Simulation summary

## ThRh2Si2 [I4/mmm], biaxially strained by +2.4% in the (100) plane
PET-OMat-S (machine-learned potential) results
E(ε) − E(0): 14.75 meV/atom
average in-plane stress (σxx + σyy)/2 (tensile > 0): 5.565 GPa

## MgZn5Sb4 [P-42m]
PBEsol+D3(BJ) results
remark: doubtful
average DOS within approximately ±0.2 eV of the Fermi level: 0.219 states/eV per atom

## SiC [P3m1]
GFN1-xTB (tight binding) results
average DOS within approximately ±0.2 eV of the Fermi level: 0.246 states/eV per atom

## ordered Ge0.5Si0.5O2 [P2_1]
DFT-PBEsol results
orientationally averaged effective hole mass (harmonic average): 2.365 mₑ

## NaNCO [R3m], +0.8% uniaxial strain along [0001]
DFT-PBE results
remark: without LO-TO splitting
highest phonon wavenumber at q = 0 (without LO–TO splitting): 2242 cm-1

## Sc3AlSi [Pm-3m]
DFT-r2SCAN results
bulk modulus K: 64 GPa

## ordered InSe0.5S0.5 [R3m]
GW (G0W0@PBEsol) results
theoretical smallest direct gap: 1.118 eV

## Cd3SeTe2 [I-4m2], +0.8% biaxial strain in the (001) plane
DFT-PBEsol results
theoretical smallest direct gap: 0.488 eV

## hexagonal close-packed Zn
DFT-PBEsol results
wavenumber of the lowest-lying optical phonon at the Brillouin zone centre (negative if imaginary): 71.29 cm-1

## Bi2TiAlO6 [P4/mmm]
SevenNet-l3i5 (machine-learned potential) results
bulk modulus K: 182 GPa

## Mn2Rh2SbAs3 [Pm]
vdW-DF2 results
net magnetization: 0.0 μB/atom

## Fe3NiB4 [Imm2]
DFT-PBEsol results
a: 2.912 Å
cell parameter along the b axis: 2.912 Å
cell length c: 14.66 Å
mass density: 7.197 g/cm3
nearest-neighbor distance averaged over all atoms: 1.947 Å
shortest Ni–neighbor distance in the first coordination shell: 2.095 Å

## ordered MgS0.5Se0.5 [R3m]
PET-OMat-S (machine-learned potential) results
cell volume per atom: 25 Å^3/atom

## Zn2CrNi3O8 [R-3m]
PBE+U results
cell volume per atom: 10 Å^3/atom

## fluorite-type CoSi2 [Fm-3m]
PW91 results
cell volume per atom: 13 Å^3/atom
lab value: volume 12.87 Å³/atom (diffraction)

## GaAl2Sb3 [P3m1]
DFT-PBEsol results
E_f: -0.1 eV per atom

## MoCr2Si6 [C222], biaxially strained by -2.4% in the (001) plane
DFT-HSE06 results
theoretical smallest direct gap: 1.339 eV

## ScFeGe [P-62m], FM
DFT-PBE results
a: 6.482 Å
cell length c: 3.968 Å
mass density: 5.985 g/cm3
nearest-neighbor distance averaged over all atoms: 2.583 Å
lab value: ScFeGe (P-62m): a = 6.547 Å

## MnCoFe2 [C2/m], shear strain of +3.38% between the [100] and [010] directions
MEAM (force field) results
E(ε) − E(0): 3.075 meV/atom
shear stress σs: 1.957 GPa

## Na2SeO [P-6m2]
SevenNet-0 (machine-learned potential) results
wavenumber of the lowest-lying optical phonon at the Brillouin zone centre (negative if imaginary): 42.92 cm-1

## Zr5NbN6 [P-3m1]
MACE-MPA-0 (machine-learned potential) results
cell volume per atom: 12 Å^3/atom

## ordered Hf0.25Ti0.25Zr0.5O2 [P-1]
DFT-r2SCAN results
distance from O to its farthest first-shell neighbor: 2.123 Å

## Fe2RhCo [Cmmm]
DFT-PBE results
remark: doubtful: it includes the strain energy of another functional's geometry
E_f: -0.1 eV per atom

## ordered Mg0.5Cd0.25Zn0.25O [P3m1], 3 GPa
GW (G0W0@PBEsol) results
theoretical smallest direct gap: 2.203 eV